{"formula": "CoNiLa2O6", "sg": "P2_1/c", "xc": "r²SCAN+U", "calculated direct band gap [eV]": 1.10}
{"formula": "Pt2CsS3", "sg": "R-3m", "xc": "r²SCAN+rVV10", "crystallographic density D_x [g/cc]": 6.79, "energy relative to competing phases [meV/atom]": -51, "cohesive energy [eV per atom]": 4.53}
{"formula": "PdRuMn2", "sg": "Fm-3m", "xc": "r2SCAN", "formation energy per atom [eV per atom]": -0.22}
{"formula": "zirconium silicon telluride", "sg": "P4/nmm", "xc": "r²SCAN+rVV10", "crystallographic density D_x [g/cc]": 6.12, "cohesive energy [eV per atom]": 5.35, "N(E_F) [per eV per atom]": 0.208, "observed": "density = 6.309 g/cm³ (tetragonal, X-ray density from lattice parameters)"}
{"formula": "AuSrSi3", "sg": "I4mm", "xc": "r2SCAN", "crystallographic density D_x [g/cc]": 6.31, "energy relative to competing phases [meV/atom]": 77, "cohesive energy [eV per atom]": 4.22, "N(E_F) [per eV per atom]": 0.24}
{"formula": "AuYTe2", "sg": "Pnnm", "xc": "HSE06", "calculated energy gap [eV]": 1.53}
{"formula": "BiPd5Ac4", "sg": "R-3m", "xc": "PBE", "calculated energy gap [eV]": 0.00}
{"formula": "LiMnO2", "sg": "P21/m", "xc": "r²SCAN+U+rVV10", "magnetic moment per atom [Bohr magnetons per atom]": 0.00}
{"formula": "Pd2ClF3", "sg": "Pmn2_1", "xc": "r2SCAN", "calculated direct band gap [eV]": 1.00}
{"formula": "VCu2KS4", "sg": "Ama2", "xc": "r2SCAN", "crystallographic density D_x [g/cc]": 3.24, "energy relative to competing phases [meV/atom]": -9, "cohesive energy [eV per atom]": 4.11}
{"formula": "Ni2B", "sg": "I4/mcm", "xc": "r2SCAN", "crystallographic density D_x [g/cc]": 8.32, "energy relative to competing phases [meV/atom]": -20, "cohesive energy [eV per atom]": 5.45, "N(E_F) [per eV per atom]": 0.57, "observed": "density = 7.9 g/cm³ (CuAl2 type)"}
{"formula": "La2Rh2Sn3Ge", "sg": "Amm2", "xc": "r2SCAN", "V/N [A^3/atom]": 23.8}
{"formula": "MnCu2CaO6", "sg": "C2/m", "case": "double counting: following, kelvin: 600", "xc": "PBEsol+DMFT at 600 K", "magnetic-ion contribution to the states at the poorer edge of the DMFT gap (0 if there is no gap or a wide band sets it) [%]": 32}
{"formula": "Co2O5P", "sg": "C2/c", "xc": "r²SCAN+rVV10", "largest site-resolved magnetic moment [μB]": 2.74, "saturation magnetic polarisation J_s [T]": 0.00, "energy of the lowest non-ferromagnetic order relative to the ferromagnetic state [meV per magnetic atom]": -139}
{"formula": "MoFeCa2O6", "sg": "R3", "xc": "r2SCAN", "largest site-resolved magnetic moment [μB]": 3.72, "saturation magnetic polarisation J_s [T]": 0.40, "spin polarization ratio at the Fermi energy (absolute value) [%]": 100, "energy of the lowest non-ferromagnetic order relative to the ferromagnetic state [meV per magnetic atom]": 7, "observed": "MoFeCa2O6 (P21/c): ordered moment = 4 μB (for Fe, neutron diffraction); MoFeCa2O6 (monoclinic double perovskite, P21/c): saturation moment per atom = 0.37 μB (ceramic, SQUID magnetometry)"}
{"formula": "SnCsP", "sg": "P6_3mc", "xc": "optB86b-vdW", "V/N [A^3/atom]": 33.2}